Within r2SCAN+D3(BJ), AlB3N4 (C2/m) (under 4 GPa) is found to have a lattice constant a of 24.74 Å, a lattice constant b of 2.588 Å, a lattice constant c of 4.438 Å, a density of 2.700 g/cm³, a mean distance to the nearest neighbour of 1.488 Å and a shortest distance from B to its first shell of neighbours of 1.371 Å.
LiLaBi2O7 (I-4m2) was studied in GGA-PBE (remark: doubtful), where its density of states within about 0.4 eV of the Fermi level equals 0.110 states/eV per atom.
cementite (triiron carbide) (Pnma) (uniaxial strain ε = -1% along [001]) was studied in SevenNet-0 (machine-learned potential), where its energy relative to the unstrained cell equals 0.518 meV/atom and its uniaxial stress, positive in tension equals -1.720 GPa.
TaNbP2 (Pc) (+1.5% (001) biaxial strain) was studied in GGA-PBEsol, where its energy relative to the unstrained cell equals 8.064 meV/atom and its mean in-plane stress, positive in tension equals 5.768 GPa.
Within MACE-MPA-0 (machine-learned potential), Sr2HfZrO6 (Pmm2) is found to have a lowest optical phonon at the zone centre (negative if imaginary) of 44.58 cm⁻¹.
Within PET-OMAD-S (machine-learned potential), Zr3Si3N8 (R3) is found to have a bulk modulus of 158 GPa.
CdZnO2 (P4/mmm) was studied in GGA-PBE, where its density equals 7.169 g/cm³, its mean distance to the nearest neighbour equals 2.293 Å, its lattice constant a equals 3.255 Å, its lattice constant c equals 4.586 Å and its mean distance from the Cd site to its 6 nearest neighbours equals 2.299 Å.
Ba2TiTaO6 (P4/mmm) was studied in PET-OMat-S (machine-learned potential), where its bulk modulus equals 158 GPa.
rock-salt SnSe (Fm-3m) was studied in GGA-PBEsol, where its volume equals 26.2 Å³ per atom. Experimentally, it has a volume of 27.27 Å³/atom (diffraction).
Within GGA-PBE, Mg3CdNi2Te6 (Pm) is found to have a net magnetic moment of 0.19 μB per atom.
Within HSE06@PBE, a two-dimensional crystal of MoSSe is found to have a computed smallest direct gap of 1.963 eV.
Within GGA-PBE, a two-dimensional crystal of indium(II) sulfide (in-plane ε_xx = ε_yy = +1.5%) (remark: without LO-TO splitting) is found to have a highest zone-center phonon frequency of 270 cm⁻¹.